First-principles data

According to HSE06 hybrid DFT, cubic F₃TlYb in No. 221 has a largest atomic moment of 0.10 μB and a magnetisation of 0.01 T. At the r2SCAN+U+rVV10 level, monoclinic H₂Mn₂O₇Sr₃ in No. 5 shows a largest atomic moment of 3.15 μB, a magnetisation of 0.00 T and a lead of parallel spins over the best other order of -45 meV per magnetic atom. According to r2SCAN meta-GGA, tetragonal CoMnP in No. 129 has a largest atomic moment of 3.43 μB, a magnetisation of 0.00 T, a size of the spin polarisation at Fermi level of 0.0 % and a lead of parallel spins over the best other order of -48 meV per magnetic atom. When CoMnP (Pnma) is measured, the net moment is 1.01 μB/atom (from the magnetisation). At the r2SCAN+U level, rhombohedral Ag₃Mn₂O₁₂Sb₃ in No. 146 (remark: the magnetic order is undecided) shows a largest atomic moment of 4.32 μB, a magnetisation of 0.09 T and a lead of parallel spins over the best other order of -4 meV per magnetic atom. At the r2SCAN meta-GGA level, orthorhombic O₆Os₂Ra in No. 63 shows a largest atomic moment of 0.89 μB, a magnetisation of 0.00 T and a lead of parallel spins over the best other order of -147.6 meV per magnetic atom. According to r2SCAN+rVV10, orthorhombic Br₂Ca₃Fe₂O₅ in No. 65 has a largest atomic moment of 3.58 μB, a magnetisation of 0.00 T and a lead of parallel spins over the best other order of -364 meV per magnetic atom. At the r2SCAN meta-GGA level, trigonal CoFe₄Re in No. 143 shows a largest atomic moment of 2.76 μB, a magnetisation of 0.00 T, a size of the spin polarisation at Fermi level of 0.0 % and a lead of parallel spins over the best other order of -53 meV per magnetic atom. At the r2SCAN+U level, MnVO3 in Cc shows a largest atomic moment of 4.09 μB and a magnetisation of 0.00 T.